Simulation summary

Calculations on ScAsO4 (P4/nbm) with HSE06 yield a calculated minimum direct energy gap of 4.99 eV.
Calculations on TlPO4 (Cmcm) with r²SCAN+rVV10 yield a calculated density of 6.44 g/cm³, a signed distance to the hull of all other phases (positive above) of -35 meV atom⁻¹ and an E_coh per atom of 4.69 eV/atom.
Calculations on C15 UAl2 with r2SCAN yield a mean atomic volume of 19.7 Å^3/atom.
With r2SCAN, we obtain for ordered inverse spinel Li2FeCl4 a maximum local magnetic moment of 3.53 μB, a saturation magnetization of 0.00 T and a magnetic energy difference ΔE = E_other − EFM (lowest-energy other order) of -2 meV per magnetic atom.
Calculations on SiAs2 (Pnnm) with r²SCAN+rVV10 yield a mean atomic volume of 18.9 Å^3/atom. Experimentally, SiAs2 (Pa-3) has a volume of 18.21 Å³/atom (diffraction).
With r²SCAN+U, we obtain for CuMnF4 (P21/c) a calculated minimum direct energy gap of 1.28 eV.
Calculations on BaCu2O2 (C222) with PBEsol yield a calculated density of 5.17 g/cm³.
Calculations on LiSc2CoSi2 (P-62m) with PBEsol, fully quasi-harmonic yield an average linear CTE at room temperature from full quasi-harmonic PBEsol calculations of 11.7 10⁻⁶/K.
Calculations on KZn4Sb3O12 (R3) with r2SCAN yield a formation energy from the elements of -1.68 eV/atom.
Calculations on PrMg5Pt3 (Amm2) with PBEsol yield a calculated density of 7.94 g/cm³ and a total density of states (TDOS) at EF of 0.44 per eV per atom.
With r2SCAN, we obtain for RbNbO3 (P4mm) a total magnetic moment per atom of 0.00 μB per atom.
Calculations on Fe2Ni2N (P4/mmm) with r2SCAN yield a formation energy from the elements of -0.06 eV/atom.
With GW (G0W0 from r²SCAN), we obtain for KAlO2 (I-42d) (start: r²SCAN) a calculated bandgap energy of 7.30 eV.
Calculations on RbI (I4/mcm) with PBE yield a mean atomic volume of 72.8 Å^3/atom. As measured, RbI (Fm-3m) has a volume of 49.47 Å³/atom (diffraction).
With r²SCAN+U, we obtain for Sr3Co2IrO9 (Cm) a formation energy from the elements of -1.97 eV/atom.
Calculations on Li2MnCuP2 (I-42d) with r2SCAN yield a calculated bandgap energy of 0.00 eV.
Calculations on monoclinic Li3InCl6 (C2/m) with r²SCAN+rVV10 yield a compression modulus of 25 GPa.
With r²SCAN+rVV10, we obtain for CuBr2 (Pbca) a calculated density of 5.21 g/cm³, a signed distance to the hull of all other phases (positive above) of 121 meV atom⁻¹ and an E_coh per atom of 2.65 eV/atom. In the lab, CuBr2 (C2/m) shows a density of 4.71 g/cm³ (293 K) and a cohesive energy of 169 kcal/mol (298 K).
Calculations on BiGaO3 (Cm) (gap: HSE06, wavelength: 589, thickness: 500) with r²SCAN+rVV10 with independent particles and HSE06's gap, where absorption reaches 1 per μm (remark: by direct transitions alone, 0.76 eV above the indirect gap) yield a photon energy at α = 1 × 10⁴ cm⁻¹ of 4.02 eV.
Calculations on Li3PS4 (I-42m) with r²SCANh yield a calculated minimum direct energy gap of 3.98 eV, a calculated density of 1.91 g/cm³ and a signed distance to the hull of all other phases (positive above) of 10 meV atom⁻¹.
With r²SCAN+rVV10, we obtain for TlCu(SeO4)(OH) (P21/m) a total magnetic moment per atom of 0.00 μB per atom.
Calculations on K17Pb2 (P4/mmm) with r2SCAN yield a calculated density of 1.34 g/cm³ and an E_coh per atom of 1.09 eV/atom.
Calculations on Sr2VO3Cl (P4/nmm) with r²SCAN+U+rVV10 yield a total magnetic moment per atom of 0.00 μB per atom.
Calculations on K3Pt10Ge6 (Immm) with r2SCAN yield a mean atomic volume of 20.6 Å^3/atom.
With r2SCAN, we obtain for RbInS2 (I-4m2) a calculated density of 3.98 g/cm³, a signed distance to the hull of all other phases (positive above) of 47 meV atom⁻¹ and an E_coh per atom of 3.39 eV/atom.
With r2SCAN, we obtain for GdSeF (P4/nmm) a maximum local magnetic moment of 6.93 μB, a saturation magnetization of 0.00 T and a magnetic energy difference ΔE = E_other − EFM (lowest-energy other order) of -1 meV per magnetic atom.
With r2SCAN, we obtain for CoNi3Zn2P2 (Pm) a maximum local magnetic moment of 0.57 μB, a saturation magnetization of 0.05 T, a modulus of the electron spin polarization P(EF) of 5 % and a magnetic energy difference ΔE = E_other − EFM (lowest-energy other order) of 2 meV per magnetic atom.
With HSE06, we obtain for Ca2BN2(N3) (C2/m) a mean atomic volume of 15.6 Å^3/atom.
With r2SCAN, we obtain for Co5S8 (F-43m) a mean atomic volume of 15.8 Å^3/atom.
With HSE06, we obtain for Ra2PdUO6 (I4/m) a calculated bandgap energy of 2.78 eV.
With derived from r²SCAN and from AFQMC on cohesion (with the RPA's size correction), we obtain for BN (F-43m) a volumetric cohesive energy from auxiliary-field quantum Monte Carlo of 1.155 eV/Å³.
Calculations on BeSnO3 (R-3c) with PBE yield a calculated density of 5.59 g/cm³, a signed distance to the hull of all other phases (positive above) of 90 meV atom⁻¹ and an E_coh per atom of 5.23 eV/atom.